Calculated properties

Q: What does optPBE-vdW give for orthorhombic Cd1 S2 Se3 Zn4 in Imm2?
A: The calculated energy band gap is 1.15 eV.

Q: What does optPBE-vdW give for substitutional Lu on the Sc site in cubic Cu5 Sc1 in F$\bar{4}$3m (on 1 of 4 sublattice sites)?
A: The density of states within about 0.4 eV of the Fermi energy is 0.514 states/eV per atom.

Task: estimate the DFT-PBEsol result for Hf substituting for Nb in NbS in P3m1 (1 in 18).
Answer: substitution energy E$_{sub}$ -0.97 eV

Q: What does hybrid DFT (HSE06) give for the (100) surface of In5PAs4 in I4/mmm (7.9 Å film)?
A: The calculated energy band gap is 0.00 eV.

Q: What does DFT-PBEsol give for Zr2MoGe2 in P4/mbm?
A: The compression modulus is 166 GPa.

Q: What does DFT (r2SCAN) give for a neutral Nb vacancy (site 3 of 3) in hexagonal N6 Nb5 Zr1 in P$\bar{6}$m2 (calculated in a cell of 48 atoms)?
A: The density of states within about 0.4 eV of the Fermi energy is 0.278 states/eV per atom.

Q: What does DFT-PBEsol give for substitutional Pb on the In site in a sheet of Ga1 In1 Te2 (on 1 of 9 sublattice sites) (remark: doubtful: the moment doesn't fit the electron count, so bands are partly filled on this k-mesh)?
A: The calculated largest E$_{g}$ near the Fermi energy is 0.847 eV and the calculated gap between the highest occupied and lowest unoccupied levels is 0.000 eV.

Task: estimate the hybrid DFT (HSE06) result for substitutional H on the O site in rutile VO$_{2}$ in P4$_{2}$/mnm (on 1 of 16 sublattice sites).
Answer: density of states within about 0.4 eV of the Fermi energy 0.013 states/eV per atom, total magnetization of the cell 9 μ_B and largest atomic spin magnetic moment 1.559 μ_B

Task: estimate the hybrid DFT (HSE06) result for the (110) facet of monoclinic Bi1 Ga1 Sr4 in C2/c (slab thickness = 15.1 Å) (remark: doubtful: a label or description may not fit the structure that was computed).
Answer: density of states within about 0.2 eV of the Fermi energy 0.390 states/eV per atom

Task: estimate the DFT-PBEsol result for the (001) facet of tetragonal Ag1 Au1 In1 in P4/nmm (slab thickness = 8.7 Å).
Answer: density of states within about 0.2 eV of the Fermi energy 0.300 states/eV per atom

Task: estimate the DFT (r2SCAN) result for substitutional vanadium on the Si site in cubic O4 Si1 Ti1 in F$\bar{4}$3m (on 1 of 4 sublattice sites) (remark: doubtful).
Answer: substitution energy E$_{sub}$ 1.92 eV

Task: estimate the DFT (r2SCAN) result for a (110) slab of Al4 Co1 Cu1 Ru2 (ca. 8 Å thick).
Answer: density of states within about 0.2 eV of the Fermi energy 0.445 states/eV per atom, DOS spin polarization near E$_{F}$ -7.43 % and largest atomic spin magnetic moment 1.302 μ_B

Q: What does PET-OMat-S (machine-learned potential) give for the (110) facet of tetragonal Co3 Zn1 in P4/mmm (slab thickness = 5.3 Å)?
A: The surface energy γ is 2.08 J/m^2.

Task: estimate the r²SCAN+D3(BJ) result for substitutional Cd on the Ga site (site 2 of 3) in triclinic Ga3 In5 S1 Se7 in P1 (on 1 of 6 sublattice sites).
Answer: unit-cell parameter a 3.937 Å, b-axis length 6.808 Å, c 16.77 Å, doped-site bond distance d$_{avg}$, averaged over the 4 nearest neighbours 2.651 Å and volumetric strain based on volume per atom 0.245 %

Q: What does hybrid DFT (HSE06) give for substitutional C on the N site (site 1 of 2) in monoclinic N6 Ru1 Ti3 Zr2 in C2/m (doped with 16.7% carbon)?
A: The density of states within about 0.4 eV of the Fermi energy is 0.312 states/eV per atom.

Q: What does HLE16 give for a neutral Pb vacancy in monoclinic Br2 Cd1 I2 Pb1 in C2/m (calculated in a cell of 36 atoms)?
A: The total magnetization of the cell is 1.996 μ_B and the largest atomic spin magnetic moment is 0.128 μ_B.

Task: estimate the hybrid DFT (HSE06) result for the (001) facet of scheelite ErCrO$_{4}$ (slab thickness = 5.6 Å) (remark: doubtful).
Answer: electron affinity (EA) 4.64 eV

Q: What does r²SCAN+rVV10 give for the neutral N interstitial in tetragonal Ca1 Cu1 Ni1 Si2 in I$\bar{4}$m2 (calculated in a cell of 25 atoms)?
A: The density of states within about 0.4 eV of the Fermi energy is 0.378 states/eV per atom.

Q: What does SOGGA give for orthorhombic Ga1 O1 Zr3 in Cmcm?
A: The V/N is 16.4 Å3/atom.

Q: What does DFT (r2SCAN) give for a neutral Cr vacancy in cubic Cr1 Mo3 in Pm$\bar{3}$n (calculated in a cell of 32 atoms)?
A: The density of states within about 0.4 eV of the Fermi energy is 0.746 states/eV per atom.

Task: estimate the hybrid DFT (HSE06) result for a neutral Sb-on-Ti antisite in TiNb2Sb in P42/mmc (32-atom cell).
Answer: density of states within about 0.4 eV of the Fermi energy 0.628 states/eV per atom

Experiment gives IrSi (Pnma) a work function of 5.08 eV (photoemission in UHV).
Task: estimate the r²SCAN+D3(BJ) result for the (110) facet of MnP-type IrSi in Pnma (slab thickness = 8.4 Å).
Answer: WF 4.92 eV

Q: What does DFT-PBEsol give for a neutral Sc-on-Ga antisite (site 1 of 2) in ScInGaN3 in Cm (36-atom cell)?
A: The calculated largest E$_{g}$ near the Fermi energy is 1.512 eV and the calculated gap between the highest occupied and lowest unoccupied levels is 1.512 eV.

Task: estimate the DFT (LDA) result for substitutional Se on the Te site in monoclinic I1 Si1 Te1 in C2/m (doped with 16.7% selenium).
Answer: calculated largest E$_{g}$ near the Fermi energy 0.837 eV and calculated gap between the highest occupied and lowest unoccupied levels 0.837 eV